crystal & space group & method & remark & result & experiment \\
\hline
antifluorite Mg2Sn & - & r²SCAN, corrected for spin-orbit coupling & - & formation energy -0.26 eV per atom & formation enthalpy = -75 kJ/mol (experimental value quoted from earlier work) \\
rhombohedral Sb2Te3 & R-3m, No. 166 & RPBE & it relaxed far from the starting structure & electronic permittivity 19.5 & electronic permittivity = 51 (in the basal plane, 300 K, infrared reflectance) \\
pyrite-type RhSe2 & - & BEEF-vdW & - & volume 19.3 Å³ per atom & volume = 17.84 Å³/atom (diffraction) \\
orthorhombic O6 Rb1 Te2 Y1 & Pnma, No. 62 & revPBE+D3 & - & formation energy -1.86 eV per atom & - \\
cubic B6 Nd1 & Pm-3m, No. 221 & rVV10 & - & bulk modulus 175 GPa & bulk modulus = 205 GPa (200 K, from elastic constants) \\
HgCr2Se4 & Fd-3m & OFR2 & - & formation energy -0.57 eV per atom & - \\
ilmenite NiTiO3 & R-3 & PBE0 & - & electronic permittivity 5.05 & - \\
Fe2P-type Pt2Ge & - & rVV10 & - & lattice constant a 6.907 Å; lattice constant c 3.578 Å & a = 6.67, c = 3.52 Å (C22) \\